First-principles data

Formula  Symmetry  Case  Functional  Remark  Result  experimental value
Ag3In  I4/mmm  -1.6% uniaxial strain along [001]  DFT (PBEsol)  -  atomic volume 17.7 Å³/atom  unstrained Ag3In (Pm-3m): volume 17.79 Å³/atom (diffraction)
CoNi4  I4/m  -  DFT (PBEsol)  -  elastic stiffness coefficient c44 161.4 GPa; ν_H 0.288; longitudinal wave velocity of the polycrystalline aggregate 6.416 km s⁻¹; transverse elastic wave velocity in the polycrystal 3.502 km s⁻¹; Debye temperature from elastic wave velocities 533.0 K  -
Al4BP5  I-4m2  -  DFT (PBEsol)  -  hole effective mass (harmonic mean over directions) 0.350 m0  -
Fe6PtPd  Fm-3m  -  EAM (force field)  without LO-TO splitting  ω_max(Γ) 272 cm-1  -
Hf2Sn2S5Se3  P3m1  -  TM  -  m_e* 0.53 m0  -
Sb3Ga3N5As  P3m1  -  rev-vdW-DF2  -  atomic volume 17.6 Å³/atom  -
KRhBr6  R-3  -  DFT (PBEsol)  -  atomic volume 26.7 Å³/atom  -
Sc3Ru2Ga  P4/mmm  -1% biaxial strain in the (001) plane  r2SCAN+D3(BJ)-ATM  -  calculated bandgap 0.00 eV  -
Cs4CdSc2Cl12  R-3m  -  PET-OMAD-S (machine-learned potential)  -  elastic stiffness coefficient c44 7.70 GPa; ν_H 0.270; longitudinal wave velocity of the polycrystalline aggregate 2.943 km s⁻¹; transverse elastic wave velocity in the polycrystal 1.653 km s⁻¹; Debye temperature from elastic wave velocities 178.5 K  -
Ag5Au2  I4/mmm  +2% biaxial strain in the (100) plane, other dimensions held  EAM (force field)  -  E_strain 9.615 meV/atom; average of the two in-plane principal stresses (tension taken as positive) 4.254 GPa  -
S (sulfur)  C2/c  -1.5% biaxial strain in the (100) plane  r2SCAN+D3(BJ)  -  atomic volume 24.9 Å³/atom  unstrained S (Fddd): volume 26.15 Å³/atom (293 K, diffraction)
C5H5BrIN  P21/m  -  rVV10  -  incompressibility 14 GPa  -
InBPSb  P3m1  -  HSE06 hybrid DFT  -  calculated E_g (direct) 1.179 eV; hole effective mass (harmonic mean over directions) 0.215 m0  -
KAlSe2  I4/mcm  -  optPBE-vdW  -  E_f -1.21 eV/atom  -
BaAg2ZnSn  Imm2  -  HSE06 hybrid DFT  -  E_f -0.31 eV/atom  -
Ge2Bi2S5  P-3m1  +2.4% biaxial strain in the (0001) plane  optPBE-vdW  -  atomic volume 25.0 Å³/atom  -
MgAl2SnO6  P-3m1  -  LAK  -  photon energy at which the absorption coefficient reaches 10 μm⁻¹ 5.654 eV; R at 589 nm 8.369 %; n(589 nm) 1.813; 589 nm extinction coefficient 0.040; n(193 nm) 1.929; 193 nm extinction coefficient 0.241  -
TaGe2 (tantalum digermanide)  I4/mmm  -  DFT (PBEsol)  -  longitudinal wave velocity of the polycrystalline aggregate 5.473 km s⁻¹; transverse elastic wave velocity in the polycrystal 3.417 km s⁻¹; Debye temperature from elastic wave velocities 446.0 K  -
Mn2FePt2CoAl2  P-4m2  -  DFT (PBEsol)  -  lowest q = 0 optical phonon frequency ν_opt (minus sign if imaginary) 86.11 cm-1  -
SrCa3V2O8  Amm2  -  DFT (PBEsol)  -  calculated bandgap 0.00 eV  -
KAgHgS2  C2/m  +3% biaxial strain in the (010) plane  evGW@r2SCAN  -  calculated E_g (direct) 1.099 eV  -
AuAg6  R-3m  at 10 GPa  OFR2  -  atomic volume 15.8 Å³/atom  -
Ir2PtCu  P4/mmm  -  r2SCAN meta-GGA  -  E_f 0.17 eV/atom  -
LaIrAl6  P4/mmm  -  SevenNet-0 (machine-learned potential)  -  E_f -0.55 eV/atom  -